DFT results

| formula | space group | case | experiment | method | remark | result |
|---|---|---|---|---|---|---|
| scheelite-type strontium chromate(VI) | - | (001) surface plane, film 6.1 angstroms in thickness | - | r2SCAN+rVV10 | - | calculated smallest valence-to-conduction band gap at the same k-point 2.912 eV |
| anticotunnite lithium sulphide | - | - | - | hybrid DFT (HSE06) | - | calculated smallest valence-to-conduction band gap at the same k-point 5.175 eV |
| BiClO2Sr | P21/m | (010) surface plane, film 8.4 angstroms in thickness | bulk BiClO2Sr (Cmcm): band gap 3.5 eV (powder) | hybrid DFT (HSE06) | - | calculated smallest valence-to-conduction band gap at the same k-point 4.417 eV |
| beryllium diphosphide | P21/c | (001) surface plane, film 6.9 angstroms in thickness | - | PBEsol+D3(BJ) | - | calculated smallest valence-to-conduction band gap at the same k-point 1.366 eV |
| ordered SnSe1.5Te0.5 | Pmn21 | nanosheet, 2 layers thick | - | HSE12s | - | calculated smallest valence-to-conduction band gap at the same k-point 0.490 eV |
| Mo3S2Se4 | Cm | nanosheet, 2 layers thick | - | HSE06+D3(BJ) | - | calculated smallest valence-to-conduction band gap at the same k-point 1.609 eV; harmonic average of the effective mass of holes over crystal directions 1.096 m_0 |
| MgNa2Se4Sn | I-4 | (100) surface plane, film 13.8 angstroms in thickness | - | HISS | - | calculated smallest valence-to-conduction band gap at the same k-point 2.959 eV |
| BGaNP | P3m1 | (11-20) surface plane, film 9.5 angstroms in thickness | - | HSE12s+SOC | - | calculated smallest valence-to-conduction band gap at the same k-point 2.078 eV |
| HfN2Zn | I-42d | (110) surface plane, film 5.0 angstroms in thickness | - | DFT (r2SCAN) | - | calculated smallest valence-to-conduction band gap at the same k-point 1.608 eV |
| AlCdCuTe3 | Cm | (010) surface plane, film 8.7 angstroms in thickness | - | HISS | - | calculated smallest valence-to-conduction band gap at the same k-point 2.441 eV |
| ZrSnSe4 | P21/m | sheet, 2 layers | - | HSE12s | - | calculated smallest valence-to-conduction band gap at the same k-point 1.652 eV |
| ordered Rb0.5K2.5As | P3m1 | (11-20) surface plane, film 11.5 angstroms in thickness | - | DFT-PBEsol | doubtful: the gap is so narrow that the bands may be crossed or inverted | calculated smallest valence-to-conduction band gap at the same k-point 0.101 eV |